Within PBEsol+SOC, Ni$_2$Ag$_3$ (R-3m) (remark: doubtful) is found to have a magnetic moment of 0.09 Bohr magnetons per atom.
Within DFT-LDA, GeSbSe3 (R-3) (remark: without LO-TO splitting) is found to have a highest-frequency Γ mode without LO–TO splitting of 314 cm-1.
Within r²SCAN, HfZrTiN$_3$ (C2) is found to have a volume of 11.1 Å³ per atom.
B$_4$P$_3$Sb (P3m1) (ε_[1-100] = +0.5%, uniaxial) was studied in HSE, where its calculated VBM–CBM gap equals 0.64 eV.
hafnon (HfSiO$_4$) (biaxially strained by +3% in the (001) plane, cell otherwise fixed) was studied in r²SCAN, where its strain-induced change in total energy equals 27.76 meV per atom and its mean in-plane stress σ$_∥$ (positive = tensile) equals 12.52 GPa.
Within PBEsol+D3(BJ), CsCaN$_3$O$_6$ (R3) is found to have a volume of 14.6 Å³ per atom.
In3N2P (P3m1) (+1% uniaxial strain along [11-20]) was studied in HISS, where its calculated VBM–CBM gap equals 0.00 eV.
Within evGW0@PBEsol, InAlP2 (P-4m2) (+3% biaxial strain in the (001) plane) is found to have a calculated VBM–CBM gap of 2.24 eV. When Al0.5In0.5P (alloy, F-43m) is measured, the smallest direct gap is 2.69 eV (film, 5 K).
Within PET-OMAD-S (machine-learned potential), CaScTiPt$_2$ (I-4m2) is found to have a lowest Γ-point phonon frequency excluding acoustic modes (imaginary reported as negative) of 90.67 cm-1.
Within HSEsol, C$_2$HgN$_2$ (I-42d) (0.5 GPa) is found to have a calculated VBM–CBM gap of 5.93 eV.
KRuO$_3$ (P2$_1$/m) was studied in optPBE-vdW, where its volume equals 14.6 Å³ per atom.
Ba$_2$PtCuSb$_2$ (P-6m2) was studied in PET-OMAD-S (machine-learned potential), where its lowest Γ-point phonon frequency excluding acoustic modes (imaginary reported as negative) equals 38.84 cm-1.
Within GGA-PBEsol, NbWGe$_2$Si$_2$ (Cmmm) is found to have a heat of formation of -0.35 eV/atom.
Within BLYP+SOC, NbZrS$_3$Te (P3m1) is found to have a D(E) averaged from about 0.2 eV below to about 0.2 eV above E$_F$ of 0.584 states/eV per atom.
ZrSe (P4/nmm) (at the lattice parameters of ZrS) was studied in WC (remark: doubtful), where its mean Fermi velocity ⟨v$_F$⟩ equals 4.413 10⁵ m/s.
PbCl$_4$ (C2/c) (4.5 GPa) was studied in rVV10, where its lowest Γ-point phonon frequency excluding acoustic modes (imaginary reported as negative) equals 38.94 cm-1.